Calculated properties

formula, symmetry, case, functional, result, measured
orthorhombic Mg3PAs, "Cmme, orthorhombic", -1% (100) biaxial strain, DFT-PBE, lattice parameter a 8.578 Å; lattice parameter b 8.680 Å; c-axis lattice parameter 6.054 Å; ρ 2.635 g/cc; average nearest-neighbor distance 2.612 Å; shortest bond length from As to its first coordination sphere 2.653 Å, -
tetragonal KBrF4, "I4/mcm, tetragonal", -, DFT-r2SCAN, lattice parameter a 6.142 Å; ρ 3.105 g/cc; average nearest-neighbor distance 2.050 Å, "a = 6.17, c = 11.1 Å (powder neutron diffraction)"
trigonal LiHgB2C2, "P-3m1, trigonal", pressurized to 4 GPa, PBE+D3(BJ), lattice parameter a 2.740 Å; c-axis lattice parameter 9.042 Å; ρ 7.149 g/cc; average nearest-neighbor distance 1.894 Å; shortest bond length from Hg to its first coordination sphere 2.740 Å; first-shell Hg bond distance (max.) 2.740 Å, -
trigonal MnVAsSb, "P3m1, trigonal", -, DFT-PBEsol, lattice parameter a 3.639 Å; c-axis lattice parameter 5.938 Å; ρ 7.377 g/cc; average nearest-neighbor distance 2.519 Å; shortest bond length from Sb to its first coordination sphere 2.622 Å; first-shell Sb bond distance (max.) 2.693 Å, -
monoclinic In2GaSb3, "Cc, monoclinic", -, DFT-r2SCAN, lattice parameter a 13.56 Å; lattice parameter b 7.831 Å; c-axis lattice parameter 8.697 Å; ρ 5.582 g/cc; average nearest-neighbor distance 2.714 Å; conventional unit cell angle β 121.1 deg, -
cubic GaSn3, "Fm-3m, cubic", -, DFT-PBE, lattice parameter a 7.484 Å; ρ 6.747 g/cc; average nearest-neighbor distance 3.241 Å; shortest bond length from Sn to its first coordination sphere 3.241 Å; first-shell Sn bond distance (max.) 3.241 Å, -
monoclinic MgZn3Cr8O16, "Cm, monoclinic", -, PBE+U, lattice parameter a 10.36 Å; lattice parameter b 6.002 Å; c-axis lattice parameter 10.36 Å; conventional unit cell angle β 109.2 deg, -
monoclinic In3AlN4, "Pm, monoclinic", -, DFT-PBE, lattice parameter a 5.602 Å; lattice parameter b 3.444 Å; c-axis lattice parameter 6.012 Å; ρ 6.120 g/cc; average nearest-neighbor distance 2.037 Å; conventional unit cell angle β 90.21 deg, -
orthorhombic TiIr3O8, "Cmmm, orthorhombic", uniaxially strained by -1% along [001], DFT-PBEsol, lattice parameter a 6.413 Å; lattice parameter b 6.445 Å; c-axis lattice parameter 6.147 Å; ρ 9.837 g/cc; average nearest-neighbor distance 1.957 Å; shortest bond length from Ti to its first coordination sphere 1.952 Å, -
MnAuAl4, I422, -, DFT-PBE, lattice parameter a 6.177 Å; c-axis lattice parameter 5.166 Å; ρ 6.062 g/cc; average nearest-neighbor distance 2.626 Å; shortest bond length from Mn to its first coordination sphere 2.583 Å; first-shell Mn bond distance (max.) 2.648 Å, -
cubic PdTe2, "Pa-3, cubic", pressurized to 3 GPa, DFT-PBEsol, lattice parameter a 6.532 Å; ρ 8.619 g/cc; average nearest-neighbor distance 2.697 Å; shortest bond length from Te to its first coordination sphere 2.697 Å; first-shell Te bond distance (max.) 2.961 Å; relative change in volume ΔV/V_0 -2.943 %, "PdTe2 (Cd(OH)2 (C6) type, P-3m1) at ambient pressure: density = 8.3 g/cm³ (single crystal, X-ray density)"
orthorhombic MnCu7Sb4, "Amm2, orthorhombic", uniaxially strained by -2% along [001], DFT-PBE, lattice parameter a 4.065 Å; lattice parameter b 8.117 Å; c-axis lattice parameter 12.17 Å; ρ 8.159 g/cc; average nearest-neighbor distance 2.609 Å; shortest bond length from Mn to its first coordination sphere 2.597 Å, -
SnGeSi2O8, P3, -, DFT-PBEsol, lattice parameter a 5.235 Å; c-axis lattice parameter 9.208 Å; ρ 2.853 g/cc; average nearest-neighbor distance 1.682 Å, -
tetragonal V2Se5, "I4/mmm, tetragonal", pressurized to 3 GPa, DFT-PBEsol, lattice parameter a 6.374 Å; c-axis lattice parameter 10.85 Å; ρ 3.742 g/cc; average nearest-neighbor distance 2.266 Å; minimum nearest-neighbour distance for V 2.208 Å, -
orthorhombic Sr2CaF6, "Immm, orthorhombic", pressurized to 10 GPa, DFT-PBEsol, lattice parameter a 3.860 Å; lattice parameter b 5.474 Å; c-axis lattice parameter 11.54 Å; ρ 4.484 g/cc; average nearest-neighbor distance 2.316 Å; shortest bond length from F to its first coordination sphere 2.286 Å, -
monoclinic KSc2CuO4, "C2/m, monoclinic", pressurized to 2 GPa, DFT-PBEsol, lattice parameter a 12.96 Å; lattice parameter b 3.201 Å; ρ 4.099 g/cc; average nearest-neighbor distance 1.991 Å; shortest bond length from Sc to its first coordination sphere 1.980 Å; first-shell Sc bond distance (max.) 2.172 Å, -
chalcopyrite ZnGeP2, "I-42d, tetragonal", -, DFT-PBEsol, lattice parameter a 5.426 Å; c-axis lattice parameter 10.71 Å; ρ 4.213 g/cc; average nearest-neighbor distance 2.336 Å, "a = 5.465 Å, density = 4.17 g/cm³ (chalcopyrite)"
rhombohedral Zr2CN, "R-3m, rhombohedral", -, DFT-PBEsol, lattice parameter a 3.264 Å; c-axis lattice parameter 15.99 Å; ρ 7.037 g/cc; average nearest-neighbor distance 2.306 Å; shortest bond length from Zr to its first coordination sphere 2.303 Å; first-shell Zr bond distance (max.) 2.314 Å, -
orthorhombic GaB5As6, "Pmm2, orthorhombic", uniaxially strained by -3% along [001], DFT-r2SCAN, lattice parameter a 3.494 Å; lattice parameter b 10.59 Å; c-axis lattice parameter 4.795 Å; ρ 5.367 g/cc; average nearest-neighbor distance 2.094 Å; shortest bond length from As to its first coordination sphere 2.045 Å, -
tetragonal TiRuIrAl, "P4mm, tetragonal", uniaxially strained by +1% along [110], DFT-PBEsol, lattice parameter a 3.053 Å; c-axis lattice parameter 5.967 Å; ρ 10.99 g/cc; average nearest-neighbor distance 2.596 Å; shortest bond length from Al to its first coordination sphere 2.601 Å; first-shell Al bond distance (max.) 3.062 Å, -
rhombohedral ZrTaC2, "R-3m, rhombohedral", -, DFT-PBEsol, lattice parameter a 3.208 Å; c-axis lattice parameter 15.80 Å; ρ 10.47 g/cc; average nearest-neighbor distance 2.254 Å, -
Hf2ZrNbO8, Pmm2, +2% biaxial strain in the (001) plane, DFT-PBEsol, lattice parameter a 3.627 Å; lattice parameter b 3.627 Å; c-axis lattice parameter 10.11 Å; ρ 8.356 g/cc; average nearest-neighbor distance 2.077 Å; shortest bond length from O to its first coordination sphere 2.058 Å, -
GaAlNAs, P3m1, -, DFT-r2SCAN, lattice parameter a 3.583 Å; c-axis lattice parameter 5.948 Å; ρ 4.662 g/cc; average nearest-neighbor distance 2.058 Å; shortest bond length from N to its first coordination sphere 1.876 Å; first-shell N bond distance (max.) 1.876 Å, -
trigonal ZnCdSeTe, "P3m1, trigonal", +1% (11-20) biaxial strain, DFT-PBEsol, lattice parameter a 4.305 Å; c-axis lattice parameter 21.44 Å; ρ 5.617 g/cc; average nearest-neighbor distance 2.581 Å; shortest bond length from Cd to its first coordination sphere 2.630 Å; first-shell Cd bond distance (max.) 2.819 Å, -
monoclinic Sc2GaAl3N6, "Cm, monoclinic", -, DFT-PBE, lattice parameter a 9.513 Å; lattice parameter b 4.329 Å; c-axis lattice parameter 6.014 Å; ρ 4.576 g/cc; average nearest-neighbor distance 2.066 Å; conventional unit cell angle β 107.9 deg, -
Ta2Nb2TiC5, Cm, -, DFT-PBE, lattice parameter a 10.45 Å; lattice parameter b 3.149 Å; c-axis lattice parameter 7.719 Å; ρ 9.848 g/cc; average nearest-neighbor distance 2.201 Å; conventional unit cell angle β 119.5 deg, -
FeNi2TeO6, R3, -, PBE+U, lattice parameter a 5.232 Å; c-axis lattice parameter 14.10 Å, -
B2 LuIr, "Pm-3m, cubic", -, DFT-r2SCAN, lattice parameter a 3.342 Å; ρ 16.33 g/cc; average nearest-neighbor distance 2.895 Å; shortest bond length from Ir to its first coordination sphere 2.895 Å; first-shell Ir bond distance (max.) 2.895 Å, a = 3.33 Å (CsCl type)
orthorhombic Si2GeO6, "C222, orthorhombic", pressurized to 5 GPa, DFT-PBEsol, lattice parameter a 5.081 Å; lattice parameter b 8.830 Å; c-axis lattice parameter 5.635 Å; ρ 2.953 g/cc; average nearest-neighbor distance 1.617 Å; shortest bond length from O to its first coordination sphere 1.600 Å, -
rhombohedral ScNbCS, "R3m, rhombohedral", uniaxially strained by -2.4% along [0001], DFT-r2SCAN, lattice parameter a 3.366 Å; c-axis lattice parameter 17.37 Å; ρ 5.317 g/cc; average nearest-neighbor distance 2.330 Å; shortest bond length from S to its first coordination sphere 2.580 Å; first-shell S bond distance (max.) 2.649 Å, -
rhombohedral KNaF2, "R-3m, rhombohedral", -, DFT-PBEsol, lattice parameter a 3.495 Å; c-axis lattice parameter 17.41 Å; ρ 2.707 g/cc; average nearest-neighbor distance 2.439 Å, -
LuVFe5Al6, Imm2, -, DFT-PBE, lattice parameter a 4.946 Å; lattice parameter b 8.630 Å; c-axis lattice parameter 8.571 Å, -